## tetragonal CsAuI₃ perovskite (I4/mmm)
HSE06 results
computed band gap E_g: 1.4 eV
observed: band gap = 1.31 eV (mixed-valence double perovskite, direct)

## strontium hafnium oxide (SrHfO₃) (Pnma)
rev-vdW-DF2 results
formation energy: -3.6 eV/atom
observed: formation enthalpy = -1784 kJ/mol (298 K, Kubaschewski's thermochemical tables)

## cubic cesium hexabromostannate(IV)
PBE+D3 results
formation energy: -1.3 eV/atom

## chromium aluminium carbide MAX phase
HSE06 results
magnetic moment: 0.1 μ_B/atom